Simulation summary

r2SCAN+rVV10 run on CoAsS (P213), (100) surface finished: EA (semi-local DFT) = 4.56 eV, ionization potential (semilocal DFT) = 5.70 eV
r2SCAN+rVV10 run on BaBe₂Si₂O₇ (Pmn2₁, orthorhombic), (010) face (remark: about 0.6 eV less on a face of like energy) finished: EA (semi-local DFT) = 0.28 eV, ionization potential (semilocal DFT) = 6.93 eV
r2SCAN+rVV10 run on ordered Cd₀.₅Zn₀.₅Se (P-4m2, tetragonal), (100) face finished: EA (semi-local DFT) = 4.59 eV, ionization potential (semilocal DFT) = 5.89 eV
r2SCAN+rVV10 run on CaZrGeO₅ (P-1, triclinic), (110) face finished: EA (semi-local DFT) = 2.85 eV, ionization potential (semilocal DFT) = 7.37 eV
r2SCAN+rVV10 run on tetradymite Bi₂Te₂S, (0001) face finished: EA (semi-local DFT) = 4.63 eV, ionization potential (semilocal DFT) = 5.12 eV
r2SCAN+rVV10 run on Cs₂LiVO₄ (Cmc2₁, orthorhombic), (010) face finished: EA (semi-local DFT) = -0.12 eV, ionization potential (semilocal DFT) = 4.30 eV
DFT-r2SCAN run on cubic SrSnO3 (Pm-3m), (100) surface (remark: from the mean of two faces 0.8 eV apart) finished: EA (semi-local DFT) = 2.83 eV, ionization potential (semilocal DFT) = 5.09 eV [lab value: SrSnO3 (Pnma): ionisation energy = 8.024 eV (film, 11 nm, in situ UPS)]
r2SCAN+rVV10 run on HgAu2GeSe3S (Cm), (010) surface finished: EA (semi-local DFT) = 5.19 eV, ionization potential (semilocal DFT) = 5.65 eV
r2SCAN+rVV10 run on Bi(N3)3 (P-1), (010) surface finished: EA (semi-local DFT) = 4.79 eV, ionization potential (semilocal DFT) = 7.23 eV
r2SCAN+rVV10 run on La2GaN3 (C2/c), (010) surface (remark: about 1.5 eV more on a face of like energy) finished: EA (semi-local DFT) = 0.45 eV, ionization potential (semilocal DFT) = 2.51 eV
r2SCAN+rVV10 run on BaTe₃ (barium tritelluride) (P-42₁m, tetragonal), (100) face finished: EA (semi-local DFT) = 4.34 eV, ionization potential (semilocal DFT) = 5.44 eV
r2SCAN+rVV10 run on K2PtTe2 (Immm), (011) surface finished: EA (semi-local DFT) = 2.57 eV, ionization potential (semilocal DFT) = 3.57 eV
DFT-r2SCAN run on La6TeO12 (R-3), (0001) surface finished: EA (semi-local DFT) = 2.35 eV, ionization potential (semilocal DFT) = 5.92 eV
DFT-r2SCAN run on zircon-type scandium vanadate (I4₁/amd, tetragonal), (100) face finished: EA (semi-local DFT) = 5.07 eV, ionization potential (semilocal DFT) = 8.09 eV
r2SCAN+rVV10 run on NiC2O4 (P21/c), (011) surface (remark: about 0.3 eV less on a face of like energy) finished: EA (semi-local DFT) = 4.84 eV, ionization potential (semilocal DFT) = 7.73 eV
r2SCAN+rVV10 run on NaBiTe₂ (R-3m, rhombohedral), (10-14) face finished: EA (semi-local DFT) = 3.55 eV, ionization potential (semilocal DFT) = 5.05 eV
r2SCAN+rVV10 run on pyrochlore lutetium stannate, (110) face (remark: a learned potential puts a cut that couldn't be used 0.45 J/m² lower) finished: EA (semi-local DFT) = 2.75 eV, ionization potential (semilocal DFT) = 6.21 eV
DFT-r2SCAN run on BaLa7Mg5Nb3O24 (P1), (210) surface finished: EA (semi-local DFT) = 2.45 eV, ionization potential (semilocal DFT) = 6.21 eV
r2SCAN+rVV10 run on BiHg₄S₂Cl₅ (P2₁, monoclinic), (10-1) face (remark: about 0.4 eV more on a face of like energy) finished: EA (semi-local DFT) = 4.02 eV, ionization potential (semilocal DFT) = 6.79 eV
r2SCAN+rVV10 run on SrPdF5 (C2/c), (100) surface finished: EA (semi-local DFT) = 6.41 eV, ionization potential (semilocal DFT) = 7.58 eV
r2SCAN+rVV10 run on Ag₂HgSI₂ (Cmc2₁, orthorhombic), (310) face (remark: about 0.6 eV less on a face of like energy) finished: EA (semi-local DFT) = 4.40 eV, ionization potential (semilocal DFT) = 6.09 eV
r2SCAN+rVV10 run on LiMn(CO₃)₂ (P-1, triclinic), (01-1) face (remark: about 1.4 eV less on a face of like energy) finished: EA (semi-local DFT) = 5.50 eV, ionization potential (semilocal DFT) = 6.73 eV
r2SCAN+rVV10 run on MoAs2O6 (Fmm2), (100) surface finished: EA (semi-local DFT) = 4.98 eV, ionization potential (semilocal DFT) = 7.24 eV
r2SCAN+rVV10 run on AgIn₂SbTe₂ (I-4m2, tetragonal), (001) face finished: EA (semi-local DFT) = 4.60 eV, ionization potential (semilocal DFT) = 4.83 eV
r2SCAN+rVV10 run on Sb₃AsTe₆ (R3m, rhombohedral), (0001) face finished: EA (semi-local DFT) = 4.45 eV, ionization potential (semilocal DFT) = 4.67 eV
r2SCAN+rVV10 run on CaY2O4 (Fd-3m), (100) surface finished: EA (semi-local DFT) = 0.54 eV, ionization potential (semilocal DFT) = 5.32 eV
r2SCAN+rVV10 run on Tb2Ti2O7 (Fd-3m), (110) surface (remark: 4f levels left out) finished: EA (semi-local DFT) = 3.04 eV, ionization potential (semilocal DFT) = 6.34 eV
r2SCAN+rVV10 run on chalcopyrite copper aluminum disulfide, (101) face finished: EA (semi-local DFT) = 3.36 eV, ionization potential (semilocal DFT) = 5.59 eV
r2SCAN+rVV10 run on CdAsO₂Cl (P2₁/m, monoclinic), (10-1) face (remark: about 1.4 eV more on a face of like energy; the crystal distorts in a learned potential) finished: EA (semi-local DFT) = 2.60 eV, ionization potential (semilocal DFT) = 5.68 eV
r2SCAN+rVV10 run on Ho(TeO₃)Cl (Pnma, orthorhombic), (010) face (remark: 4f levels left out) finished: EA (semi-local DFT) = 3.25 eV, ionization potential (semilocal DFT) = 7.49 eV
r2SCAN+rVV10 run on BiInTe (Pnma, orthorhombic), (001) face finished: EA (semi-local DFT) = 4.27 eV, ionization potential (semilocal DFT) = 5.03 eV
r2SCAN+rVV10 run on Nd₂S₃ (neodymium(III) sulfide) (Pnma, orthorhombic), (100) face (remark: 4f levels left out) finished: EA (semi-local DFT) = 5.29 eV, ionization potential (semilocal DFT) = 6.21 eV